formula	space group	system	functional	remark	top optical phonon [cm-1]	experiment
Pd3Al	Pm-3m, #221	lattice fixed to that of Pd3In	PBEsol	without LO-TO splitting	187	-
cubic boron monoarsenide	F-43m, #216	+3% uniaxial deformation along [001], cell otherwise fixed	GFN1-xTB (tight binding)	without LO-TO splitting	676	unstrained BAs (zinc blende, F-43m): highest zone-centre phonon = 697.7 cm⁻¹ (single crystal, Raman spectroscopy)
Y3CuZn2	P-3m1, #164	-	PET-OMAD-S (machine-learned potential)	without LO-TO splitting	161	-
Sc3In3GaN7	R3m, #160	biaxially strained by -1% in the (0001) plane	PBEsol	without LO-TO splitting	647	-
Sn5Si2C	P3m1, #156	at 4 GPa	r2SCAN	without LO-TO splitting	715	-
cubic cesium cadmium trichloride	Pm-3m, #221	biaxially strained by +4.5% in the (001) plane	SevenNet-0+D3(BJ) (machine-learned potential)	without LO-TO splitting	245	-
ordered In0.5Ga0.5As0.25P0.75	P3m1, #156	lattice fixed to that of In2Al2AsP3	PET-OMAD-S (machine-learned potential)	without LO-TO splitting	351	-
Ba2MnO3	Immm, #71	lattice fixed to that of Sr2MnO3	r2SCAN	without LO-TO splitting	557	-
ordered Sn0.5Ge0.5S0.5Te0.5	R3m, #160	-	MACE-MPA-0 (machine-learned potential)	without LO-TO splitting	199	-
sodium hexafluorotantalate (NaTaF6)	Fm-3m, #225	-	PBEsol+D3(BJ)-ATM	without LO-TO splitting	697	-
Nb2Pt	P4/nmm, #129	-	rev-vdW-DF2	without LO-TO splitting	243	-
Sc2As	P4/nmm, #129	-	PBEsol	without LO-TO splitting	299	-
Cu2HgSiSeS2Te	Cm, #8	-1.5% [100] uniaxial strain	r2SCAN	without LO-TO splitting	458	-
Cs2NaScH6	Fm-3m, #225	-	r²SCAN+D3(BJ)	without LO-TO splitting	1340	-
AgCd2GaTe4	I-42m, #121	-	HSE06	without LO-TO splitting	197	-
LaTi3	Cmmm, #65	-	HSE06	doubtful: it relaxed to a cell whose proportions differ from the given one's by over 8%; without LO-TO splitting	210	-
barium nickel trioxide (BaNiO3)	P63mc, #186	-	r2SCAN	doubtful; without LO-TO splitting	648	-
CsVTe3	C2221, #20	-	PET-OMat-S (machine-learned potential)	without LO-TO splitting	288	-
ordered NbNiSi0.25Ge0.75	I4mm, #107	-	SevenNet-0 (machine-learned potential)	without LO-TO splitting	365	-
half-Heusler HfPtGe	F-43m	+1.2% uniaxial strain along [001]	optB88-vdW	without LO-TO splitting	180	-
PtPdCd	C2/m, #12	lattice fixed to that of PtPdIn	r2SCAN	without LO-TO splitting	181	-
Ta8Ir	I4/mmm, #139	-	SevenNet-l3i5 (machine-learned potential)	without LO-TO splitting	149	-
Cs3SO4Cl	P-43m	-	PBEsol	without LO-TO splitting	1028	-
Mg2Pd3As	R-3m	-	PBEsol	without LO-TO splitting	310	-